{"compound": "AlMg3LuYb3", "space_group": "R-3m, #166", "method": "r2SCAN", "shear modulus μ [GPa]": 30, "tensile modulus [GPa]": 73}
{"compound": "MoWC2", "space_group": "P6_3/mmc, #194", "method": "PBE", "mean atomic volume [Å^3/atom]": 10.5}
{"compound": "Bi3LaO4Te2", "space_group": "Cmcm, #63", "method": "r2SCAN+D4", "magnetic moment per atom [μ_B/atom]": 0.00}
{"compound": "Fe2PO4Cl", "space_group": "I41/amd", "measured": "Fe2PO4Cl (C2/c): volume 13.54 Å³/atom (diffraction)", "method": "the learned potential PET-OMATPES, at its own relaxed structure and not DFT's", "volume after relaxation with a machine learning potential [Å^3/atom]": 13.01, "MLFF-predicted E_form after MLFF relaxation [eV/atom]": -1.707, "MLIP energy above competing phases (MLIP-relaxed structures) [meV atom⁻¹]": 106}
{"compound": "VCoCs2Cl6", "space_group": "P-3m1, #164", "method": "r2SCAN+U+rVV10", "calculated band-gap energy [eV]": 1.34}
{"compound": "Co4NiPt", "space_group": "P-6", "method": "PBE", "maximum local moment m_max [μB]": 1.81, "magnetization [T]": 1.31, "magnitude of the spin polarisation of the Fermi-level density of states [%]": 64, "min(E_non-FM) − E_FM [meV per magnetic atom]": 141}
{"compound": "SnZr3La2Si3", "space_group": "P2_1, #4", "method": "r2SCAN", "mean atomic volume [Å^3/atom]": 23.0}
{"compound": "In8Ag33Sm7", "space_group": "F-43m, #216", "method": "r2SCAN", "E_f [eV/atom]": -0.22}
{"compound": "Au2NaKS4", "space_group": "P4/mnc, #128", "method": "r2SCAN", "E_f [eV/atom]": -0.63}
{"compound": "Mg2Gd", "space_group": "Fd-3m, #227", "method": "r2SCAN+rVV10", "magnetic moment per atom [μ_B/atom]": 0.00}
{"compound": "Li2ZnO2", "space_group": "C2", "method": "HSE06", "calculated minimum direct energy gap [eV]": 4.28, "D_calc [g/cm3]": 3.81, "E_hull (compound itself excluded from the hull) [meV atom⁻¹]": 61}
{"compound": "ReSr2NaO6", "space_group": "P2_1/c, #14", "method": "r2SCAN", "E_f [eV/atom]": -2.53}
{"compound": "IrBa2H5", "space_group": "I4mm, #107", "method": "HSE06", "calculated minimum direct energy gap [eV]": 0.80}
{"compound": "NaNb2O4", "space_group": "Pmm2", "method": "HSE06", "calculated band-gap energy [eV]": 0.00}
{"compound": "LaCuSb2", "space_group": "P4/nmm", "method": "PBE", "D_calc [g/cm3]": 7.35, "E_hull (compound itself excluded from the hull) [meV atom⁻¹]": -17, "cohesive energy [eV/atom]": 4.02, "DOS at the Fermi level [per eV per atom]": 0.367}
{"compound": "FeSrNaF6", "space_group": "P2_12_12_1, #19", "method": "r2SCAN+U", "remark": "the magnetic order is undecided", "magnetic moment per atom [μ_B/atom]": 0.56}